Crystal & Symmetry & Case & Method & Remark & Result & lab value \\
\hline
ordered Zr₀.₅Ti₀.₅Si₂ & Amm2 & (010) slab, t_film = 5.4 Å & r²SCAN & - & D(E) averaged from about 0.2 eV below to about 0.2 eV above EF 0.732 states/eV per atom & - \\
titanium monosilicide & Cmmm & neutral vacant silicon site (VSi), titanium-rich, 32 atoms/cell & PET-OMAD-S (machine-learned potential) & - & formation enthalpy 0.72 eV & - \\
β-bismuth monoiodide & - & - & PBE+D3(BJ) & - & theoretical band gap Eg 0.60 eV & band gap 0.12 eV (at 316 K, by angle-resolved photoemission, on a single crystal) \\
WMoS₂Te₂ & P6̄m2 & neutral sulfur on the tungsten site (SW), 24 atoms/cell & rev-vdW-DF2 & - & mean outward relaxation of the nearest neighbours around the defect 0.074 Å; largest displacement of a host atom 0.099 Å & - \\
Mn2FeSi & Fm-3m & neutral Mn-on-Si antisite, 32-atom cell & GGA-PBEsol & not the ground state; doubtful & mean outward relaxation of the nearest neighbours around the defect 0.003 Å; largest displacement of a host atom 0.036 Å & - \\
gold bismuth telluride (AuBiTe₄) & P2/m & neutral vacant gold site (VAu), 24-atom cell, chemical potentials of the pure elements & LDA & doubtful: it includes the strain energy of another functional's geometry & formation enthalpy 0.51 eV & - \\
IrPd3 & P-3m1 & (10-10) surface, 4.7 Å film & PET-OMat-S (machine-learned potential) & - & surface formation energy 1.45 J/m² & - \\
GaAl₃As₃Sb & Cm & (010) slab, t_film = 4.1 Å & LDA & - & theoretical band gap Eg 1.59 eV & - \\